ZrVF6 (Fm-3m): theory against experiment

Lattice constant a: experiment: 8.121 Å (diffraction) | calculated: r2SCAN 8.147 Å; PBE 8.192 Å
Volume: experiment: 16.74 Å³/atom (diffraction) | calculated: LDA 15.85 Å³/atom; r2SCAN+rVV10 16.72 Å³/atom; PET-OMat-S (machine-learned potential) 17.71 Å³/atom; r2SCAN 16.85 Å³/atom; PBE+U 17.66 Å³/atom; the learned potential PET-OMATPES, at its own relaxed structure and not DFT's 16.83 Å³/atom; HSE06 17 Å³/atom; PBE 17.14 Å³/atom; r2SCAN+U 16.99 Å³/atom; SevenNet-0 (machine-learned potential) 17.81 Å³/atom; PBEsol 16.5 Å³/atom